Calculated properties

- Ni4AuCuSn2 (space group Amm2): DFT-PBEsol (remark: without LO-TO splitting) highest optical phonon frequency at Γ 237 cm⁻¹
- rhombohedral lanthanum aluminum indium oxide LaAlIn2O6 (space group R-3, #148): DFT-r2SCAN (remark: without LO-TO splitting) highest optical phonon frequency at Γ 609 cm⁻¹
- HfTiTe4 (space group P2/m), at 1.5 GPa: r2SCAN+D3(BJ) (remark: without LO-TO splitting) highest optical phonon frequency at Γ 255 cm⁻¹
- hexagonal hafnium vanadium boride HfV3B8 (space group P6/mmm, #191): DFT-r2SCAN density of states within about 0.4 eV of the Fermi energy 0.333 states/eV per atom
- hexagonal potassium lutetium oxide KLuO2 (space group P6_3/mmc, #194): DFT-r2SCAN atomic volume 15.2 Å3/atom
- rhombohedral magnesium zinc selenide Mg4ZnSe5 (space group R-3m, #166): r2SCAN50 computed smallest direct gap 4.927 eV
- CB4Cl6O (space group R3m): PET-OMat-S+D3(BJ) (machine-learned potential) atomic volume 21.9 Å3/atom; vs experimental value: volume 22.69 Å³/atom (292 K, diffraction)
- cubic TiMo3CN3 (space group Pm-3m, #221), on the lattice of TiNb3CN3: rMS-RPBEl computed E_gap 0.00 eV
- Ga2Ge2O7 (space group C2/m): SevenNet-0 (machine-learned potential) (remark: without LO-TO splitting) highest optical phonon frequency at Γ 1007 cm⁻¹
- trigonal Zr2SSe2Te (space group P3m1, #156): HSE06+D3(BJ) density of states within about 0.2 eV of the Fermi energy 0.110 states/eV per atom
- rhombohedral Cd2Mg3S3Se2 (space group R3m, #160): Hartree-Fock atomic volume 26.6 Å3/atom
- Rh3PtAl4 (space group Pmmm), at 6 GPa: BEEF-vdW atomic volume 13.5 Å3/atom